Sr4HfO6 (R-3c)
functional: HSE06
theoretical least direct gap: 5.37 eV
theoretical band gap with spin-orbit coupling: 5.31 eV

Mg4TiN4 (#2)
functional: AFQMC on the volume (with the RPA's size correction)
bulk modulus by AFQMC: 130.9 GPa
volume by AFQMC: 11.96 Å³ per atom
correction by AFQMC to the volume: 0.8 %

YCo2Si (#62)
functional: r²SCAN
energy of formation: -0.4 eV per atom

Ce3CoGe3 (#44)
functional: r²SCAN
density: 7.16 g/cm³
energy above competing phases: 52 meV/atom
cohesive energy: 4.74 eV/atom
states at Fermi level: 1.06 per eV per atom

CoMnN2 (#166)
functional: r²SCAN
remark: the magnetic order is undecided
net moment: 0.0 μB per atom

BaMnSnS4 (#43), transition: Néel
functional: HSE06 fit to orders
Curie-Weiss temperature by the fit to orders in HSE06: -30 K

beta-magnesium arsenide
functional: HSE06
bulk modulus in HSE06: 58.1 GPa
shear modulus in HSE06: 25 GPa
Young's modulus in HSE06: 65 GPa

Hf2CoAs(20-1) slab (#11)
functional: r²SCAN
work function: 3.8 eV

CaNi3Al2 (#191)
functional: r²SCAN+rVV10
volume: 15 Å³ per atom

BeGeP2 (I-42d)
functional: AFQMC on cohesion (with the RPA's size correction)
cohesive energy by AFQMC: 4.01 eV per atom
share of the cohesive energy that comes from correlation: 43 %

CuPS (Pnma)
functional: HSE06
theoretical band gap: 0.6 eV

BiGaO3 (Pnma), no spin
functional: r²SCAN+U
volume: 12 Å³ per atom

Be4Te3Se (#115)
functional: r²SCAN
shear modulus: 45 GPa
Young's modulus: 110 GPa

CaNi3 (R-3m)
functional: r²SCAN
remark: the magnetic order is undecided
net moment: 0.3 μB per atom

ScMn2Ga5 (#123)
functional: r²SCAN
volume: 16 Å³ per atom

MgGeF6 (R-3)
functional: r²SCAN
volume: 12 Å³ per atom

Zn4MnS5 (P3m1)
functional: HSE06
theoretical least direct gap: 3.08 eV

disilicon dinitride oxide (Si2ON2) (#36)
functional: r²SCAN
shear modulus: 102 GPa
Young's modulus: 244 GPa
expt.: shear modulus 92 GPa (ceramic, hot-pressed), Young's modulus 220 GPa (ceramic, hot-pressed)

calcium sulfide (CaS) (#216)
functional: HSE06
theoretical band gap: 4.6 eV
expt.: CaS (NaCl structure, Fm-3m): band gap 4.43 eV (2 K, indirect, X-Gamma)

LaFe4P12 (Im-3)
functional: r²SCAN
bulk modulus: 164 GPa
expt.: bulk modulus 150 GPa (powder, high-pressure synchrotron XRD)

Ba3RuO6 (#148)
functional: r²SCAN
bulk modulus: 82 GPa

brucite Mg(OH)2 (P-3m1)
functional: rev-vdW-DF2
energy of formation: -1.8 eV per atom
expt.: formation enthalpy -925 kJ/mol (298 K)

V6Mo5Rh (Immm)
functional: PBEsol+DMFT at 600 K with a fixed double counting
magnetic ions' share of the states at the poorer edge of the gap by DMFT, taken as 0 if there is no gap or a wide band sets it: 0.00 %

LuFe2 (#194)
functional: r²SCAN
energy of formation: 0.0 eV per atom